tetragonal MoPd5Te [P4/mmm] by DFT (r2SCAN) -> density 10.39 g/cm³, mean distance to the nearest neighbour 2.761 Å, lattice constant a 3.900 Å, lattice constant c 7.937 Å, mean distance from the Mo site to its 12 nearest neighbours 2.754 Å
rhombohedral PbCd3S3Se [R3m], under 4 GPa by hybrid DFT (HSE06) -> calculated smallest direct gap 1.994 eV
cubic HfFe2Ge [Fm-3m] by DFT (PBEsol) (remark: doubtful: the gap is so narrow that the bands may be crossed or inverted) -> calculated smallest direct gap 0.104 eV
trigonal PtTiNb2S8 [P3m1], under 3 GPa by SG4 -> density of states within about 0.4 eV of the Fermi level 0.381 states/eV per atom
orthorhombic Au2Cu3NiGa2 [Amm2] by hybrid DFT (HSE06) -> calculated band gap 0.00 eV
tetragonal ScPt2Hg [P4/mmm] by WC -> density of states within about 0.2 eV of the Fermi level 0.490 states/eV per atom, mean Fermi velocity 4.964 10⁵ m/s
monoclinic RuPd3Ge4 [Pm] by DFT (LDA) -> density of states within about 0.2 eV of the Fermi level 0.362 states/eV per atom
tetragonal Ba2ScO4 [I4/mmm] by DFT (r2SCAN) -> lattice constant a 4.169 Å, lattice constant c 13.35 Å, density 5.493 g/cm³, mean distance to the nearest neighbour 2.255 Å
Ba3Al2Ge2 [Immm] by DFT (PBEsol) -> density of states within about 0.2 eV of the Fermi level 0.526 states/eV per atom, shear modulus (Hill average) 21.16 GPa, Young's modulus (Hill average) 52.95 GPa, Poisson's ratio (Hill average) 0.251, longitudinal speed of sound in a polycrystal 3.675 km/s, transverse speed of sound in a polycrystal 2.118 km/s
BiSbO4 [Cmmm] by PET-MAD-S 1.6 (machine-learned potential) -> volume 14.3 Å³ per atom [measured: BiSbO4 (C2/c): volume 12.86 Å³/atom (293 K, diffraction)]
monoclinic FeBi2F8 [C2/m], (001) biaxial strain, ε = +1% by hybrid DFT (HSE06) -> volume 15.1 Å³ per atom
tetragonal Ta2AuNiCu2In2 [P-4m2] by optPBE-vdW -> density of states within about 0.2 eV of the Fermi level 0.570 states/eV per atom
Pd3Zn [Fm-3m] by DFT (PBEsol) -> volume 14.3 Å³ per atom
CoNi2Cd [P4/mmm] by DFT (PBEsol) -> net moment 0.66 μB per atom
tetragonal CdAs2 [I4122] by GLLB-SC (remark: doubtful) -> mean electron mass 0.10 electron masses [measured: electron mass 0.2 m_e]
rhombohedral In2ZrBr6 [R-3] by rev-vdW-DF2 -> energy of formation -1.36 eV per atom
cubic HfFe2Al [Fm-3m], uniaxially strained by +2% along [110] by DFT (r2SCAN) -> calculated band gap 0.00 eV
orthorhombic CaMgTi4O10 [Amm2] by MACE-MPA-0 (machine-learned potential) -> volume 14.4 Å³ per atom
Ti7In4 [R-3m] by DFT (PBEsol) (remark: doubtful) -> largest spin moment on one atom 0.112 μB
BeCdSiO4 [I-4] by DFT (PBEsol) -> hole mass (harmonic mean over directions) 1.922 m_e, shear modulus (Hill average) 53.11 GPa, Young's modulus (Hill average) 138.1 GPa, elastic constant C11 207.9 GPa, elastic constant C12 101.9 GPa
tetragonal BeHgGeSe4 [I-4] by DFT (r2SCAN) -> lattice constant a 5.724 Å, lattice constant c 10.40 Å, density 5.832 g/cm³, mean distance to the nearest neighbour 2.334 Å
C6Al2Cl10N2S4 [P-1], at 4.5 GPa by HISS (remark: doubtful) -> hole mass (harmonic mean over directions) 5.384 m_e
triclinic Sc2Si4O11 [P-1] by GW (G0W0@HSE06) -> calculated smallest direct gap 7.700 eV
delta′-Ti2N, uniaxially strained by +2.4% along [001] by DFT (r2SCAN) -> calculated band gap 0.00 eV